Simulation summary

r²SCAN run on PdTi2W (space group Fm-3m, #225) finished: formation enthalpy = -0.27 eV atom⁻¹
r2SCAN, quasi-harmonic to first order run on alpha-O8V2Zn3 finished: α_V/3 at 300 K (r2SCAN) = 10.5 ppm/K, mean α_L (r²SCAN, 300–1000 K) = 11.8 ppm/K, average Grüneisen parameter at 300 K (r2SCAN) = 1.41, thermal pressure coefficient αK_T at 300 K calculated with r²SCAN = 3.98 MPa/K [experiment: linear thermal expansion coefficient = 18.1 10⁻⁶/K (298 to 873 K, mean coefficient)]